formula; space group; measured; method; mean atomic volume [Å3/atom]
LiBa2PuO6; Fm-3m; -; r2SCAN; 14.5
cubic K2ReBr6; -; volume 31.65 Å³/atom (diffraction); r2SCAN; 31.7
Zn3Te2S; I-4m2; -; r2SCAN+rVV10; 25.0
Na2RuSbO6; R-3, rhombohedral; -; HSE06; 12.7